orthorhombic AgMnTiS4 [Imma]; MACE-MPA-0 (machine-learned potential); volume 19.8 Å3/atom
monoclinic Ca2Mg2AgAu3Zn2 [C2]; DFT-r2SCAN; volume 20.9 Å3/atom
tetragonal dichromium nitride (Cr2N) [P42/mnm]; DFT-PBEsol; volume 9.5 Å3/atom; vs experiment: Cr2N (P-31m): volume 9.97 Å³/atom (diffraction)
orthorhombic vanadium monoselenide (VSe) [Cmcm]; DFT-PBEsol; volume 16.7 Å3/atom; vs experiment: VSe (P63/mmc): volume 16.59 Å³/atom (diffraction)
tetragonal Al5P2AsSb2 [I-4m2]; PBEsol+D3; volume 24.1 Å3/atom
AsSb2Te4 [R-3m]; rVV10; volume 32.1 Å3/atom
tetragonal MgNi2Ga [P4/mmm]; DFT-PBEsol; volume 12.8 Å3/atom
trigonal TaRe2S4Se2 [P3m1]; rev-vdW-DF2; volume 20.0 Å3/atom
trigonal Sc3TiSn2N2 [P3m1]; PET-OMat-S (machine-learned potential); volume 16.4 Å3/atom
ZrFe2Sn [Fm-3m]; MS-B86bl; volume 14.9 Å3/atom
rhombohedral Ti2BiAs [R-3m]; DFT (LDA); volume 19.0 Å3/atom
trigonal W2ReTe4Se2 [P3m1]; rVV10; volume 25.7 Å3/atom
cubic silicon tetrachloride (SiCl4) [I-43m], at p = 1.5 GPa; MACE-MPA-0+D3(BJ) (machine-learned potential); volume 29.7 Å3/atom
tetragonal carbon ditelluride (CTe2) [P42/mnm], at p = 1.5 GPa; rVV10; volume 31.4 Å3/atom
tetragonal barium tungstate, uniaxially strained by -2.4% along [001]; DFT-r2SCAN; volume 16.7 Å3/atom
trigonal potassium hexafluorostannate (K2SnF6) [P-31m]; PET-OMat-S+D3(BJ) (machine-learned potential); volume 18.1 Å3/atom
triclinic C10H7As3 [P-1]; HSE06+D3; volume 13.8 Å3/atom
fluorite-type lead dioxide; PBEsol+D3(BJ); volume 12.3 Å3/atom; vs experiment: PbO2 (P42/mnm): volume 13.88 Å³/atom (diffraction)
cubic CaVO3 [Pm-3m]; DFT-PBEsol; volume 10.7 Å3/atom
monoclinic Ag8Cu [C2/m]; DFT-r2SCAN; volume 16.7 Å3/atom
orthorhombic copper(I) dicyanamide (CuC2N3) [Pnma], -2% isotropic strain within the (001) plane; DFT-PBEsol; volume 13.7 Å3/atom
cubic perovskite lanthanum titanium trioxide; DFT (LDA); volume 11.6 Å3/atom; vs experiment: volume 12.05 Å³/atom (diffraction)
trigonal CsMnBiCl6 [P312]; PET-OMat-S (machine-learned potential); volume 36.0 Å3/atom
SrCoCdGa2 [P4/mmm]; DFT-PBEsol; volume 20.8 Å3/atom